When Ag2RbSbS4 [P3221, no. 154] is calculated with r2SCAN meta-GGA, the average volume per atom is 26.9 Å^3/atom. In the lab, Ag2RbSbS4 (P3221) shows a volume of 26.49 Å³/atom (diffraction).

We ran r2SCAN-L on pyrite-type PtSb2 [Pa-3, no. 205] and found that its average volume per atom is 23.4 Å^3/atom. Experimentally, it has a volume of 22.28 Å³/atom (diffraction).

When long-period superstructure epsilon-SnCu3 is calculated with optB88-vdW, the average volume per atom is 14.7 Å^3/atom. Measurements on it find a volume of 14.27 Å³/atom (293 K, diffraction).

When Ba2HgS5 [Pnma] is calculated with DFT (PBE), the average volume per atom is 28.6 Å^3/atom. Experiment gives it a volume of 27.67 Å³/atom (293 K, diffraction).

When Ru3Sn7 [Im-3m] is calculated with RPBE, the average volume per atom is 21.7 Å^3/atom. Experiment gives it a volume of 20.46 Å³/atom (293 K, diffraction).

We ran HSE06 hybrid DFT on CuHgSe2O6 [P21/c, no. 14] and found that its average volume per atom is 15.5 Å^3/atom. When CuHgSe2O6 (P21/c) is measured, the volume is 14.51 Å³/atom (293 K, diffraction).

We ran B3LYP on La3Se4 [I-43d] and found that its average volume per atom is 28.1 Å^3/atom. Measurements on it find a volume of 26.56 Å³/atom (diffraction).

When BaV2O6·H2O [P212121, no. 19] is calculated with DFT (PBEsol), the average volume per atom is 13.5 Å^3/atom.